DFT results

| Formula | Space group | System | Method | Formation energy [eV/atom] | expt. |
|---|---|---|---|---|---|
| Ag1 Pt1 Sm1 Sn2 | P4/nmm | - | r²SCAN | -0.7 | - |
| Ac1 Ge2 Ni1 | Cmcm | - | r²SCAN | -0.7 | - |
| C1 Mg2 Ti2 | P-3m1 | - | r²SCAN | -0.5 | - |
| Cs1 Ge1 Ir1 Rb1 | P3m1 | - | r²SCAN | 0.1 | - |
| rock-salt lutetium monoselenide | - | - | PBE | -1.5 | - |
| L12 scandium trialuminide | - | - | r²SCAN | -0.5 | formation enthalpy = -174 kJ/mol (L12 ordered cubic, 300 K) |
| Ca2YPd | Pnma | - | r²SCAN | -0.4 | - |
| LaN | R3m | - | r²SCAN | -1.5 | LaN (Fm-3m): formation enthalpy = -71.5 kcal/mol (298 K) |
| strontium tin oxide | Imma | - | r²SCAN+rVV10 | -2.6 | - |
| KSrFe4P4 | Cmmm | - | r²SCAN | -0.6 | - |
| chalcopyrite silver indium disulfide | - | - | r²SCAN | -0.6 | - |
| Cd1 K1 O4 P1 | I-4 | - | r²SCAN | -2.1 | - |
| Ag1 Be71 | P-62m | - | r²SCAN | 0.0 | - |
| Pb2 Rh4 Ti5 | I4/mmm | - | r²SCAN+rVV10 | -0.5 | - |
| Cs1 O3 Pa1 | P63/mmc | - | r²SCAN+rVV10 | -3.3 | - |
| Ga1 Hf11 N12 | P-6m2 | - | r²SCAN | -1.8 | - |
| Ba3 Ca1 Nd8 O20 Pd4 | Fdd2 | without spin polarization | r²SCAN | -2.9 | - |
| Cl5 Dy1 Na2 | P21/c | - | r²SCAN+rVV10 | -2.4 | - |
| PbTe3 | I4/mcm | - | r²SCAN+rVV10 | -0.1 | - |
| Ag1 Ba2 Pt1 | Pmmn | - | r²SCAN | -0.6 | - |
| Ir2 P2 Rb1 | I4/mmm | - | r²SCAN+rVV10 | -0.7 | - |
| Fe1 Mn1 O6 Sr2 | P3m1 | - | r²SCAN+U | -2.4 | - |
| Rh1 Si3 Th1 | I4mm | - | r²SCAN | -0.8 | - |
| Ge1 Th2 | I4/mcm | - | PBE | -0.6 | - |
| hexagonal gadolinium trichloride | - | - | r²SCAN | -2.6 | formation enthalpy = -1008 kJ/mol (298 K) |
| magnesium pyrovanadate | C2/m | - | r²SCAN+rVV10 | -2.8 | Mg2V2O7 (triclinic, P-1): formation enthalpy = -2835.9 kJ/mol, or -2.672 eV/atom (298 K) |
| Ac1 Al6 Ba1 | Amm2 | - | r²SCAN | -0.3 | - |
| B1 Li1 O18 Si8 | P1 | - | r²SCAN | -2.9 | - |
| Al1 I4 In1 | I-42m | - | HSE06+D3 | -0.6 | - |
| Au1 Bi1 | R-3m | - | r²SCAN+rVV10 | 0.0 | - |
| Pb4Sc16O19F18 | C2 | - | HSE06+D3 | -3.6 | - |
| Al1 I3 Te1 Tl2 | P21 | - | r²SCAN | -0.7 | - |